formula; space group; method; heat of formation [eV per atom]; expt.
potassium tetrafluoroaluminate (KAlF4); Cmcm; r²SCAN+rVV10; -3.69; -
Bi2Sb; P-3m1; DFT-r2SCAN; 0.07; -
YPd3Pt2; P6/mmm; DFT-PBE; -0.57; -
Li2LaInTe4; I-42m; r²SCAN+rVV10; -1.11; -
KNa2CuO2; I4mm; r²SCAN+rVV10; -1.25; -
NaAcTi2O6; R3; rev-vdW-DF2; -3.22; -
Ta2Mo; P-3m1; DFT-r2SCAN; -0.11; -
MgZnAs4; F222; DFT-HSE06; -0.28; -
AgInS2; R-3m; DFT-HSE06; -0.47; -
Ti2NbIn; P4/mmm; r²SCAN+rVV10; -0.21; -
potassium difluoroiodate (KIO2F2); Pca21; DFT-r2SCAN; -1.55; formation enthalpy = -876.5 kJ/mol, or -1.514 eV/atom (298 K, solution calorimetry)
Na4SnSb3; Amm2; r²SCAN+rVV10; -0.39; -
TlBa2TaO6; Fm-3m; DFT-r2SCAN; -2.67; -
La2Zn6Ge3; P-62m; DFT-r2SCAN; -0.51; -
NaCaAs; P4/nmm; DFT-r2SCAN; -1.02; -
TlInI2; Fm-3m; HSE06+D3; -0.55; -
Na2LiI5; P-3m1; r²SCAN+rVV10; -1.03; -
K2TaSbO6; P23; DFT-r2SCAN; -2.32; -
ZrZnGaAl; I4/mmm; DFT-r2SCAN; -0.47; -
LiMgBi; F-43m; r²SCAN+rVV10; -0.32; -
Li7Mg4N5; R-3m; DFT-r2SCAN; -0.64; -
titanium monohydride (TiH); Fm-3m; r²SCAN+rVV10; -0.39; -
LiAl4B3; P-3m1; DFT-r2SCAN; -0.04; -
CaMgGe2O6; R3; DFT-r2SCAN; -2.38; -